DFT results

hexagonal lithium bromide (LiBr) (space group P6_3/mmc), -2% biaxial strain in the (10-10) plane by PET-OMAD-S+D3(BJ) (machine-learned potential) → strain energy 3.194 meV/atom, average in-plane stress (tensile positive) -1.460 GPa
cubic Zr3TaC4 (space group Pm-3m) by MACE-MPA-0 (machine-learned potential) → cell volume per atom 12.6 A^3/atom
Ag6ZnSi (space group Pmm2) by GGA-PBE → cell volume per atom 17.1 A^3/atom
orthorhombic Cu3TaSe2S2 (space group Cmm2), +2% biaxial strain in the (001) plane, other dimensions held by GGA-PBEsol → strain energy 5.070 meV/atom, average in-plane stress (tensile positive) 2.019 GPa
tetragonal molybdenum digermanide by GGA-PBE (remark: without LO-TO splitting) → highest Γ-point phonon frequency 258 cm⁻¹
TiTa2Nb2N5 (space group C2/m) by GGA-PBE → N(E) within ~0.2 eV of EF 0.362 states/eV per atom
hexagonal Nb5C6 (space group P6_3/mcm), on the lattice of Nb5N6 by GGA-PBE → average nearest-neighbour interatomic distance 2.163 Å, average distance from the C site to its 5 nearest neighbors 2.172 Å
cubic lead metasilicate (PbSiO3) (space group Pm-3m) by vdW-DF2 → bulk elastic modulus 178 GPa [expt.: PbSiO3 (P2/c): bulk modulus 52 GPa (synchrotron X-ray diffraction in a diamond anvil cell with helium)]